[DFT (LDA)] UAs (Fm-3m): magnetic moment = 0.91 Bohr magnetons per atom
[DFT-r2SCAN] V2Sn2S7Se (P3m1), on the lattice of Nb2Sn2S7Se: magnetic moment = 0.17 Bohr magnetons per atom
[TASK] NiTa2Cl12 (P-1): magnetic moment = 0.13 Bohr magnetons per atom
[DFT-r2SCAN] CsCrTe2 (R3m): magnetic moment = 0.75 Bohr magnetons per atom
[DFT (LDA)] CoPt3Al2 (P4mm) (remark: doubtful): magnetic moment = 0.07 Bohr magnetons per atom
[DFT (LDA)] Mn2CoGe (P4/mmm), (001) plane strained biaxially by -1.5%: magnetic moment = 1.33 Bohr magnetons per atom; vs observed: unstrained Mn2CoGe (F-43m): saturation moment per atom 0.7475 μB (polycrystal, 5 K, SQUID)
[rMS-RPBEl] Mo3Pt3Co2 (Pmm2), +1.5% [001]/[100] shear strain: magnetic moment = 0.41 Bohr magnetons per atom
[DFT-r2SCAN] MnPtCo4 (Cmmm): magnetic moment = 1.89 Bohr magnetons per atom
[AM05] TiFe3Al2 (P4/mmm), -3.6% biaxial strain in the (001) plane, other dimensions held: magnetic moment = 0.20 Bohr magnetons per atom
[TM] RuCo3Ag (R3m), pressure: 4 GPa: magnetic moment = 1.12 Bohr magnetons per atom
[DFT (LDA)] cubic Mn3Ga (Fm-3m), (111) plane strained biaxially by +3%: magnetic moment = 0.02 Bohr magnetons per atom; vs observed: Mn3Ga (cubic D0_3, Fm-3m): saturation moment per atom 0.133 μB (film, 300 K, on V-buffered MgO, possible atomic disorder)
[DFT (LDA)] MnNi7 (Fm-3m), pressure: 4 GPa: magnetic moment = 0.86 Bohr magnetons per atom
[TPSS] TiNbO4 (I-4m2): magnetic moment = 0.11 Bohr magnetons per atom
[HSEsol] UAuSb2 (P4/nmm), (001) plane strained biaxially by +2%: magnetic moment = 0.00 Bohr magnetons per atom; vs observed: unstrained UAuSb2 (P4/nmm): saturation moment per atom 0.2 μB (1.9 K, spontaneous magnetization)
[MS0] TiTaCoSi2 (I-4m2): magnetic moment = 0.44 Bohr magnetons per atom
[r2SCAN-L] Rb2LiNiF6 (Fm-3m), AFM stacking of FM (001) layers: magnetic moment = 0.00 Bohr magnetons per atom
[TM] D022 VPt3, -2% [001] uniaxial strain: magnetic moment = 0.16 Bohr magnetons per atom; vs observed: unstrained VPt3 (I4/mmm): saturation moment per atom 0.025 μB (4.2 K, high-field magnetization to 150 kOe)
[SOGGA11] CoNi5 (P2/m), (100) plane strained biaxially by +1.5%: magnetic moment = 0.82 Bohr magnetons per atom
[DFT (LDA)] NiGeO3 (R32): magnetic moment = 0.40 Bohr magnetons per atom
[SCAN] MgMoF6 (Fm-3m): magnetic moment = 0.25 Bohr magnetons per atom
[rev-vdW-DF2] OsF6 (P-31m): magnetic moment = 0.29 Bohr magnetons per atom
[TM] CrFeIr2 (Pmmm), +3% biaxial strain in the (001) plane (remark: doubtful): magnetic moment = 0.38 Bohr magnetons per atom
[MS-B86bl] MnPd6In (P4/mmm): magnetic moment = 0.56 Bohr magnetons per atom
[PBEsol+SOC] FeCoGa (I4mm): magnetic moment = 1.14 Bohr magnetons per atom
[DFT-r2SCAN] Ti5Cu6Al (Immm): magnetic moment = 0.38 Bohr magnetons per atom
[DFT-r2SCAN] Zn2NiO3 (P-3m1): magnetic moment = 0.33 Bohr magnetons per atom
[DFT (LDA)] Cr3Ni2 (P4/mmm) (remark: doubtful: it relaxed to a cell whose proportions differ from the given one's by over 8%): magnetic moment = 0.07 Bohr magnetons per atom
[HSEsol] Co4PtNi (P-6m2): magnetic moment = 1.54 Bohr magnetons per atom
[DFT-r2SCAN] U2Cu4Bi5 (I4/mmm) (remark: not the ground state): magnetic moment = 0.47 Bohr magnetons per atom
[v2-sregTM] Co4Ag3 (I4/mmm): magnetic moment = 0.98 Bohr magnetons per atom
[MN15-L] RbTiBr3 (P63/mmc): magnetic moment = 0.40 Bohr magnetons per atom
[PBEsol+SOC] NdRu2CP (Cmcm): magnetic moment = 0.63 Bohr magnetons per atom